Within GGA-PBEsol, CdHgTe2 (space group P3m1) is found to have a lowest zone-centre optic mode frequency (negative when imaginary) of 21.54 1/cm. LaHg<sub>2</sub> (space group P6/mmm) was studied in r²SCAN, where its mean atomic volume equals 26.6 Å³ per atom. In the lab, it shows a volume of 25.83 Å³/atom (diffraction). Within PET-OMAD-S (machine-learned potential), PbSi<sub>3</sub>Ge<sub>4</sub> (space group P3m1) is found to have a lowest zone-centre optic mode frequency (negative when imaginary) of 31.37 1/cm. Within vdW-DF-cx, Ag<sub>5</sub>CuSn<sub>2</sub> (space group Pmm2) ((010) biaxial strain, ε = -1%) is found to have an average DOS within approximately ±0.2 eV of the Fermi level of 0.273 states/eV per atom and an average in-plane normal stress (+ tensile, − compressive) of -1.504 GPa. A 2D slab of ZrSnTe<sub>4</sub> (under an in-plane biaxial strain of +0.8%) was studied in GGA-PBE, where its vacuum work function equals 5.31 eV. CdSeO<sub>3</sub> (cadmium selenite) (space group Pnma) was studied in GGA-PBEsol, where its computed minimum direct energy gap equals 3.335 eV. Within GGA-PBEsol, FeCo<sub>3</sub> (space group P4/mmm) is found to have a mean atomic volume of 10.6 Å³ per atom. ScN (space group P63/mmc) (started as NiAs type) was studied in GGA-PBEsol, where its relative energy (rocksalt phase = 0) equals 351.7 meV/atom. WMoN2 (space group Pmc21) (-2.4% biaxial strain in the (010) plane, other dimensions held) was studied in GGA-PBEsol (remark: doubtful), where its strain energy E<sub>s</sub> equals 37.04 meV/atom. CsMgCl<sub>3</sub> (cesium magnesium chloride) (space group R-3m) was studied in PW91, where its conduction-band effective mass equals 0.42 mₑ. Within GGA-PBE, FeAuSi<sub>2</sub> (space group Pmn2<sub>1</sub>) is found to have a net spin moment of 0.24 μB per atom. BaSrZr2O6 (space group P4/mmm) was studied in r²SCAN (remark: doubtful: it includes the strain energy of another functional's geometry), where its relative energy vs. the I-42m polymorph equals 10.21 meV/atom. GeCO<sub>4</sub> (space group C2) was studied in SevenNet-l3i5 (machine-learned potential), where its formation enthalpy equals -1.30 eV atom⁻¹. Within GGA-PBE, AuCu3Sn4 (space group P-3m1) (+1.2% shear strain between [11-20] and [1-100]) is found to have a mean NN distance of 2.653 angstrom, a minimum distance from Au to its nearest neighbors of 2.708 angstrom and a maximum first-shell Au–neighbour separation r<sub>max</sub> of 2.865 angstrom. NbW<sub>5</sub>IrPt (space group Pmm2) was studied in PET-OMat-S (machine-learned potential), where its mean atomic volume equals 16.2 Å³ per atom. Within Stillinger-Weber (force field), ordered HgS<sub>0.8</sub>Se<sub>0.2</sub> (space group I-4m2) (remark: without LO-TO splitting) is found to have a maximum zone-center phonon frequency (no LO-TO splitting) of 346 1/cm.